DFT results

rev-vdW-DF2 run on Ta2Te (P4/nmm) finished: volume = 21.6 Å3/atom
rVV10 run on Al2AsSb (P-4m2) (remark: doubtful: it includes the strain energy of another functional's geometry) finished: heat of formation = -0.29 eV atom⁻¹
revPBE run on VNbTaN₃ (P-6m2), P-6m2 order with 0% unlike pairs (remark: doubtful: it includes the strain energy of another functional's geometry) finished: energy relative to the ordered P3m1 structure = 2.152 meV per atom
r²SCAN+rVV10 run on VPbSe₃ (Pm-3m) (remark: not the ground state; doubtful) finished: magnetization M = 0.23 μB per atom
DFT-PBEsol run on AsGaAlSb₃ (Imm2) finished: calculated energy band gap = 0.00 eV
DFT-PBE run on Hf₂CaSr₂O₇ (I4mm), at 3 GPa finished: harmonic average of the effective mass of holes over crystal directions = 1.374 m_0
DFT (LDA) run on NbVAs₂Cl₂ (P2/m) finished: near-Fermi-level density of states (DOS, window half-width ≈ 0.4 eV) = 0.495 states/eV per atom, max. atomic spin moment m_s = 1.231 Bohr magnetons
DFT (LDA) run on TiTaSe4 (P-6m2) finished: calculated energy band gap = 0.00 eV
PET-OMat-S (machine-learned potential) run on CsCl-type LuMg finished: volume = 25.9 Å3/atom [measured: volume = 25.33 Å³/atom (diffraction)]
PET-OMat-S (machine-learned potential) run on BaNi₂GeSn (I4mm), +3% uniaxial strain along [110] finished: volume = 22.3 Å3/atom
mBJ run on NbBiPb₂O₆ (Amm2), -3% biaxial strain in the (010) plane finished: electron effective mass m* = 0.72 m_0
DFT (r2SCAN) run on LiNbO3-type TiMgO₃ (R3c) finished: calculated energy band gap = 3.89 eV [measured: TiMgO3 (geikielite, R-3): band gap = 3.7 eV]
DFT (LDA) run on ordered Sb₂Se₀.₅Te₂.₅ (C2/m) finished: shortest Te nearest-neighbour distance = 2.974 angstrom, largest Te–ligand distance in the first coordination shell = 3.098 angstrom
WC run on FeTe (Cmcm), on the lattice of VTe finished: near-Fermi-level density of states (DOS, window half-width ≈ 0.4 eV) = 1.510 states/eV per atom, max. atomic spin moment m_s = 2.603 Bohr magnetons [measured: unstrained FeTe (P4/nmm): ordered moment = 2 μB (for Fe, approximate, slightly off-stoichiometric)]
MACE-MPA-0 (machine-learned potential) run on NiPtRu₂Ge₄ (Pm) finished: compression modulus = 133 GPa
DFT-PBE run on Ni₃CoFe₃ (Cm) finished: magnetization M = 1.58 μB per atom
SCAN run on B3 TiC finished: volume = 13.1 Å3/atom [measured: TiC (Fm-3m): volume = 10.13 Å³/atom (diffraction)]
DFT-PBE run on Cd₃Cs₂N₂Se (P6/mmm) finished: volume = 37.2 Å3/atom
rVV10 run on VTa₃Ti₄C₈ (C2/m), -2.4% uniaxial strain along [001] (remark: doubtful: the average over energy may be far from the value at the Fermi level itself, and can even change the other way) finished: near-Fermi-level density of states (DOS, window half-width ≈ 0.4 eV) = 0.343 states/eV per atom
AM05 run on Ni₆FeMn (Fm-3m) finished: magnetization M = 1.21 μB per atom
DFT-PBEsol run on GaIn₃Te₂Se₂ (C2), -0.8% uniaxial strain along [001] finished: E_strain = 0.333 meV per atom, σ (uniaxial, tension positive) = -0.466 GPa
PET-OMat-S (machine-learned potential) run on SnC (P63mc) finished: volume = 16.4 Å3/atom
HSEsol run on TiK₂F₆ (P-3m1), +4.5% shear strain between [11-20] and [1-100] finished: calculated smallest direct gap = 7.099 eV
DFT-PBE run on Mg3P2 (Pn-3m), -1.5% biaxial strain in the (111) plane (remark: without LO-TO splitting) finished: ω_max(Γ) = 389 cm^-1
rev-vdW-DF2 run on Sn₈C₇Ge (P3m1), -0.8% biaxial strain in the (0001) plane finished: volume = 17.4 Å3/atom
PET-MAD-S 1.6 (machine-learned potential) run on AlAgPdTi (F-43m) (remark: without LO-TO splitting) finished: ω_max(Γ) = 280 cm^-1
DFT (r2SCAN) run on SnSi7C8 (P3m1), -0.8% biaxial strain in the (0001) plane finished: out-of-plane strain normal to (0001) = 0.161 %
DFT-PBEsol run on C₃Si₅ (R3m) finished: near-Fermi-level density of states (DOS, window half-width ≈ 0.2 eV) = 0.199 states/eV per atom
DFT-PBE run on RhSr₂O₄ (I4/mmm), at 9 GPa finished: cell length a = 3.849 angstrom, length of lattice vector c = 12.47 angstrom, density = 6.153 g/cm^3, nearest-neighbor distance averaged over all atoms = 2.085 angstrom, shortest Rh nearest-neighbour distance = 1.924 angstrom, largest Rh–ligand distance in the first coordination shell = 2.040 angstrom [measured: RhSr2O4 (K2MgF4 type, I4/mmm) at ambient pressure: a = 3.85, c = 12.9 Å]
PBE+D3(BJ) run on γ-In₂S₃, +2% biaxial strain in the (0001) plane finished: volume = 23.0 Å3/atom [measured: unstrained In2S3 (R-3c): volume = 21.83 Å³/atom (diffraction)]
r²SCAN+rVV10 run on ordered Al₀.₅Ga₀.₅N (P3m1), -3% biaxial strain in the (11-20) plane finished: volume = 10.4 Å3/atom
DFT-PBE run on W2SSe3, sheet, +1% uniaxial strain in its plane, at right angles to a shortest lattice vector (remark: doubtful) finished: conduction band minimum below the vacuum level = 3.54 eV